[GGA-PBE] cubic V (Im-3m, #229): V/N = 13.5 Å3/atom [measured: volume = 13.88 Å³/atom (diffraction)]
[SevenNet-l3i5 (machine-learned potential)] monoclinic Li5TaO5 (C2/m, #12): V/N = 10.0 Å3/atom
[GGA-PBEsol] orthorhombic BaSrZr2O6 (Amm2, #38), +3% biaxial strain in the (001) plane: V/N = 15.0 Å3/atom
[PET-OMAD-S (machine-learned potential)] SbNbTe4 (Cmmm): V/N = 32.6 Å3/atom
[GGA-PBE] rhombohedral Ta2Nb3C5 (R-3m, #166): V/N = 11.2 Å3/atom
[SevenNet-l3i5 (machine-learned potential)] cubic LiReO4 (Fd-3m, #227): V/N = 14.4 Å3/atom [measured: LiReO4 (P-1): volume = 14.47 Å³/atom (diffraction)]
[PET-MAD-S 1.6 (machine-learned potential)] zinc-blende SnC: V/N = 16.1 Å3/atom
[MACE-MPA-0 (machine-learned potential)] rhombohedral Si5Ge4Sn (R3m, #160): V/N = 22.9 Å3/atom
[GGA-PBEsol] rhombohedral YAlO3 (R-3c, #167), at 2.5 GPa: V/N = 9.9 Å3/atom [measured: YAlO3 (P63/mmc) at ambient pressure: volume = 12.34 Å³/atom (diffraction)]
[PET-MAD-S 1.6+D3(BJ) (machine-learned potential)] trigonal SnSiGe2 (P3m1, #156), +1.2% uniaxial strain along [11-20]: V/N = 25.0 Å3/atom
[PET-OMat-S (machine-learned potential)] tetragonal La2PN (P4/mmm, #123): V/N = 23.6 Å3/atom
[Stillinger-Weber (force field)] tetragonal Cd2SeTe (P-4m2, #115): V/N = 30.7 Å3/atom